Calculations on wurtzite mercury(II) sulfide with PBE+D3(BJ) yield a volume of 26 Å³ per atom. In the lab, HgS (F-43m) shows a volume of 25.05 Å³/atom (diffraction).